DFT results

hybrid DFT (HSE06) gives Na2TaSbO6 (No. 148) a magnetic moment of 0.00 Bohr magnetons per atom.
r2SCAN+U gives La2CoRhO6 (No. 12) an average volume per atom of 12.3 Å3/atom.
RPBE against the same mixture gives ScMgIn (No. 156) (compare: mixture) a ΔE_RPBE vs. competing-phase mixture of 38 meV atom⁻¹.
DFT (PBE) gives sulvanite-type Cu3TaSe4 an average volume per atom of 23.5 Å3/atom.
DFT (r2SCAN) predicts that KRhTe2 (No. 160) has a magnetic moment of 0.00 Bohr magnetons per atom.
DFT (r2SCAN) gives MnFeO3 (No. 148) an E_form of -1.87 eV per atom.
hybrid DFT (HSE06) predicts that Cs2Se (No. 225) has a magnetic moment of 0.00 Bohr magnetons per atom.
DFT (r2SCAN) predicts that Li4Sb2S7 (C2) has a crystallographic density Dx of 2.66 g/cm³, an energy relative to competing phases of 70 meV atom⁻¹ and an E_coh per atom of 3.25 eV per atom.
r2SCAN+rVV10 gives V2SI2 (No. 107) an average volume per atom of 26.7 Å3/atom.
DFT (PBE) gives MnCoSb2 (No. 164) a crystallographic density Dx of 7.90 g/cm³, an energy relative to competing phases of 47 meV atom⁻¹, an E_coh per atom of 3.66 eV per atom and a density of states at the Fermi energy of 0.43 per eV per atom.
r2SCAN+U predicts that KMoN2F4 (No. 8) has a calculated bandgap energy of 1.17 eV.
DFT (r2SCAN) predicts that LiScHfS3 (No. 156) has an average volume per atom of 17.5 Å3/atom.
r2SCAN+rVV10 predicts that LiVF3 (No. 43) has a calculated minimum direct band gap of 3.01 eV.
r2SCAN+U predicts that NiTeO4 (No. 109) has an energy relative to competing phases of 35 meV atom⁻¹.
r2SCAN+rVV10 predicts that K2Sr(CO3)2 (No. 166) has an E_form of -2.19 eV per atom.
DFT (PBE) predicts that Cs3Sb (P63/m) has a calculated bandgap energy of 0.00 eV. When Cs3Sb (alloy, Fd-3m) is measured, the band gap is 1.6 eV (300 K).
r2SCAN+rVV10 gives K4(SO4)Te (P3m1) a magnetic moment of 0.00 Bohr magnetons per atom.
r2SCANh gives ScWO4 (No. 12) a largest local moment of 0.29 μB and a magnetization of 0.00 T.
DFT (r2SCAN) predicts that NaPdZr2F11 (C2/m) has a magnetic moment of 0.13 Bohr magnetons per atom.
DFT (r2SCAN) predicts that BaZnO2 (No. 123) has an average volume per atom of 15.8 Å3/atom. Experimentally, BaZnO2 (P3121) has a volume of 17.00 Å³/atom (diffraction).
DFT (r2SCAN) predicts that LiCeSn (No. 186) has an average volume per atom of 26.4 Å3/atom. In the lab, LiCeSn (F-43m) shows a volume of 26.97 Å³/atom (diffraction).
DFT (r2SCAN) predicts that RbOH (No. 57) has an average volume per atom of 16.6 Å3/atom.
DFT (r2SCAN) gives Na7(CO3)2F3 (No. 174) a clamped-ion permittivity ε∞ computed with the r2SCAN functional of 2.04.
DFT (r2SCAN) predicts that NaLa2Ir (No. 123) (no spin) has an average volume per atom of 32.6 Å3/atom.